In the lab, Ni (Fm-3m) shows an ordered moment of 0.6 μB (for Ni, reduced to saturation at 0 K). Within LDA, Ni (Im-3m) is found to have a density of states within about 0.2 eV of the Fermi level of 1.904 states/eV per atom, a mean Fermi velocity of 2.627 10⁵ m/s, a spin polarisation near the Fermi level of -28.71 % and a largest spin moment on one atom of 0.365 μB.

Within PBEsol, AuBa₂CoN (P4/mmm, tetragonal) ((001) in-plane biaxial strain of +0.5%) is found to have a density of states within about 0.2 eV of the Fermi level of 0.461 states/eV per atom, an energy relative to the unstrained cell of 0.430 meV/atom and a mean in-plane stress, positive in tension of 0.690 GPa.

Al₅TiW₂ (P4/mmm, tetragonal) (uniaxial strain ∥ [110]: +1%) was studied in LDA, where its density of states within about 0.2 eV of the Fermi level equals 0.663 states/eV per atom.

BaSiZn₂ (P6₃/mmc, hexagonal) (constrained to the BaLi₂Si lattice) was studied in PBEsol, where its density of states within about 0.2 eV of the Fermi level equals 0.399 states/eV per atom.

W (Fd3̄m, cubic) was studied in r2SCAN+rVV10, where its density of states within about 0.2 eV of the Fermi level equals 1.377 states/eV per atom.

Within r2SCAN+rVV10, Ca6Cd2N (Fm-3m) (remark: doubtful) is found to have a density of states within about 0.2 eV of the Fermi level of 0.718 states/eV per atom.

Ni₄PdPt₃ (Pmm2, orthorhombic) was studied in HSE06, where its density of states within about 0.2 eV of the Fermi level equals 0.394 states/eV per atom, its spin polarisation near the Fermi level equals -36.59 % and its largest spin moment on one atom equals 1.316 μB.

Pt₇V (Fm3̄m, cubic) was studied in PBEsol, where its density of states within about 0.2 eV of the Fermi level equals 1.412 states/eV per atom, its spin polarisation near the Fermi level equals 27.55 %, its shear modulus (Hill average) equals 91.20 GPa, its Young's modulus (Hill average) equals 246.8 GPa, its elastic constant C11 equals 371.7 GPa and its elastic constant C12 equals 233.3 GPa.